First-principles data

| formula | space group | case | method | remark | result | measured |
|---|---|---|---|---|---|---|
| niobium diselenide | - | free-standing 2D crystal | DFT-PBE | - | D(E) averaged from about 0.2 eV below to about 0.2 eV above E_F 0.887 states/eV per atom | - |
| zincblende Si0.5Ge0.5 | F-43m | - | DFT (LDA) | - | calculated electronic band gap 0.5 eV | Si0.5Ge0.5 (alloy, amorphous): optical gap 1.43 eV (film, hydrogenated a-Si,Ge:H, about 50 at.% Ge, magnetron sputtered, Tauc plot) |
| trigonal PbSSeSn | P3m1 | 1/1 SL | DFT-PBEsol | - | crystallographic density D_x 6.761 g/cm^3; ⟨d_NN⟩ 2.859 angstrom; lattice constant a 4.071 angstrom; c-axis length 7.476 angstrom; mean interatomic distance between lead and its 6 nearest neighbouring atoms 3.039 angstrom; mean interatomic distance between tin and its 6 nearest neighbouring atoms 2.980 angstrom | - |
| cubic nickel | Fm-3m | - | WC | - | magnetic moment per atom 0.6 Bohr magnetons per atom | saturation moment per atom 0.6 μB (bulk) |
| Co | Fm-3m | - | LDA (VWN) | - | calculated electronic band gap 0.0 eV | band gap 0 eV (A1, metallic, no gap) |
| ScNbRuFe | P4mm | - | DFT-PBEsol | - | volume per atom 15 Å³/atom | - |
| monoclinic CoFe2Mn2NiPt2 | Pm | 1/1 SL | MACE-MPA-0 (machine-learned potential) | - | K_0 139 GPa | - |
| monoclinic CoFeMnNi2 | Pc | 2/2 SL | DFT-PBE | - | mean interatomic distance between iron and its 12 nearest neighbouring atoms 2.546 angstrom; mean interatomic distance between manganese and its 12 nearest neighbouring atoms 2.557 angstrom | - |
| GeSb2Se4 | - | free-standing 2D crystal | r2SCAN+rVV10 | - | calculated electronic band gap 0.3 eV | - |
| GaSe | - | sheet, two layers, turned 180°, Se over Ga | PBE+D3(BJ) | - | ionization potential (IP) 5.5 eV | - |
| orthorhombic Al2Sb2ScV | F222 | - | DFT-PBEsol | - | lattice constant a 5.311 angstrom; unit cell dimension b 9.049 angstrom; c-axis length 9.285 angstrom; crystallographic density D_x 5.856 g/cm^3; ⟨d_NN⟩ 2.764 angstrom; mean interatomic distance between scandium and its 10 nearest neighbouring atoms 2.924 angstrom | - |
| orthorhombic CN2NbV2 | Amm2 | - | DFT-r2SCAN | - | D(E) averaged from about 0.4 eV below to about 0.4 eV above E_F 0.352 states/eV per atom | - |
| tetragonal F4SrZn | P4/mmm | - | DFT-PBEsol | - | highest Gamma-point phonon wavenumber of the calculated cell 420.1 cm-1 | - |
| tetragonal Fe4Ni2PdPt | P4/mmm | 2/2 SL | WC | - | D(E) averaged from about 0.4 eV below to about 0.4 eV above E_F 0.808 states/eV per atom; electron spin polarization in an energy window around E_F -27.82 %; maximum spin magnetic moment on a single atom 2.756 Bohr magnetons | - |
| trigonal Br3Ca2Cl3Cs2 | P-3m1 | 2/2 SL | DFT-PBE | - | hole effective mass m_h* harmonically averaged over directions 1.386 m_0 | - |
| hexagonal LiMg | P-6m2 | 3/3 SL | LDA (VWN) | - | calculated electronic band gap 0.0 eV | - |
| WSeTe | - | sheet, two layers, parallel, Te over a hollow | rVV10 | doubtful | electron affinity χ 4.5 eV | - |
| monoclinic Al2GaInN4 | Pm | 1/1 SL | DFT-PBEsol | - | electron effective mass 0.21 m_0 | - |
| orthorhombic palladium monogermanide | - | - | PET-OMAD-S (machine-learned potential) | - | ΔH_f -0.5 eV per atom | - |
| WSe2 | - | sheet, two layers, turned 180°, Se over a hollow | HSE06@PBE | - | ionization potential (IP) 5.3 eV | - |
| tetragonal GeO8SiZr2 | I-4 | - | DFT-r2SCAN | - | hole effective mass m_h* harmonically averaged over directions 1.558 m_0 | - |
| CuAu-ordered Ga0.5In0.5P | P-4m2 | - | PET-MAD-S 1.6 (machine-learned potential) | - | ΔH_f -0.4 eV per atom | - |
| hexagonal Co2MoRu4W | P-6m2 | 2/2 SL | DFT-PBE | - | magnetic moment per atom 0.4 Bohr magnetons per atom | - |
| SrFeO2 | P4/mmm | - | DFT-PBEsol | - | D(E) averaged from about 0.4 eV below to about 0.4 eV above E_F 0.470 states/eV per atom; electron spin polarization in an energy window around E_F -60.43 %; maximum spin magnetic moment on a single atom 2.718 Bohr magnetons | ordered moment 3.6 μB (for Fe, 10 K, neutron powder diffraction) |
| monoclinic SSe2TeZn4 | Pm | 1/1 SL | DFT-PBEsol | - | ΔH_f -0.6 eV per atom | - |
| BiSbSeTe2 | - | sheet, two layers, turned 180°, Te over Se | PBE+D3(BJ) | - | interlayer binding energy E_b of the two sheets 0.416 J/m2 | - |
| hexagonal MoSSe | P-6m2 | - | GW (G0W0@PBE) | doubtful | calculated electronic band gap 1.2 eV | MoSSe (P3m1): optical gap 1.78 eV (film, 1 layer, 0 K, photoluminescence of the neutral exciton) |
| ZrTiSi2 | Pmn21 | - | DFT-PBE | - | ΔH_f -0.8 eV per atom | - |
| Ce2I2Te | - | free-standing 2D crystal | LDA (VWN) | - | D(E) averaged from about 0.2 eV below to about 0.2 eV above E_F 3.403 states/eV per atom; electron spin polarization in an energy window around E_F 83.20 %; maximum spin magnetic moment on a single atom 1.010 Bohr magnetons | - |
| platinum diselenide | - | free-standing 2D crystal, bilayer, 0° twist, Se over deeper-lying Se | PW91 | - | electron affinity χ 4.7 eV | - |
| orthorhombic Na2NbO6Ta | Pmm2 | 1/1 SL | DFT-PBEsol | doubtful | hole effective mass m_h* harmonically averaged over directions 1.605 m_0 | - |
| orthorhombic InNi2Sb | Pmn2_1 | - | DFT-PBE | - | lattice constant a 3.784 angstrom; unit cell dimension b 5.997 angstrom; c-axis length 6.024 angstrom; crystallographic density D_x 8.600 g/cm^3; ⟨d_NN⟩ 2.557 angstrom; mean interatomic distance between nickel and its 9 nearest neighbouring atoms 2.723 angstrom | - |